Computed values

Experimentally, unstrained FeNi (P4/mmm) has a volume of 11.49 Å³/atom (diffraction). With EAM (force field), we obtain for L10 FeNi in No. 123 (ε$_{biax}$ = +1% in the (001) plane) a cell volume per atom of 10.4 Å³ per atom.

Measurements on YNi (Pnma) find a volume of 20.34 Å³/atom (diffraction). With SevenNet-0 (machine-learned potential), we obtain for FeB-type YNi a cell volume per atom of 20.2 Å³ per atom.

With DFT-r2SCAN, we obtain for Ti$_{5}$CN$_{4}$ in No. 87 (ε$_{biax}$ = +0.8% in the (001) plane) a cell volume per atom of 9.8 Å³ per atom.

With LAK, we obtain for ordered Mg$_{0.5}$Zn$_{0.5}$Te in No. 156 (ε$_{biax}$ = +4.5% in the (11$\bar{2}$0) plane) a cell volume per atom of 34.4 Å³ per atom.